First-principles data

| Crystal | Symmetry | lab value | Method | Volume per atom [Å³/atom] |
|---|---|---|---|---|
| Al₂TeSe₂ | I4₁md | - | r2SCAN | 28.9 |
| Zn8PbGe3Si4P16 | I-4 | - | r²SCANh | 19.8 |
| CuTiO₃ | P2₁/c | - | r2SCAN | 10.8 |
| Y₄Co₄Ga | C2/m | - | r²SCAN+rVV10 | 19.4 |
| Ti₃MoRe₂ | Cmmm | - | r2SCAN | 15.2 |
| Sr₂ScTaO₆ | P2₁/c | - | HSE06 | 13.1 |
| Sb₃Te₂S | P3̄m1 | - | HSE06+D3 | 27.7 |
| Nb₃Co | Pm3̄n | - | r2SCAN | 16.3 |
| NbCu | P4/nmm | - | r²SCAN+rVV10 | 15.0 |
| Mg3In2Se6 | R3 | - | r²SCAN+rVV10 | 27.7 |
| Sr₃MoN₄ | Pbca | volume 18.28 Å³/atom (diffraction) | r2SCAN | 18.5 |
| scheelite-type ScVO₄ | I4₁/a | ScVO4 (I41/amd): volume 11.79 Å³/atom (296 K, diffraction) | r²SCAN+rVV10 | 10.3 |
| Ba₄MgAg₃ | Pmm2 | - | PBEsol | 36.0 |
| Li2CoTi4O4(AsO4)4 | P1 | - | r²SCAN+U | 11.9 |
| β1-K₂ThF₆ | - | - | r²SCAN+rVV10 | 15.5 |
| Na₂GeTeO₆ | P3̄1c | volume 11.96 Å³/atom (diffraction) | HSE06+D3 | 11.6 |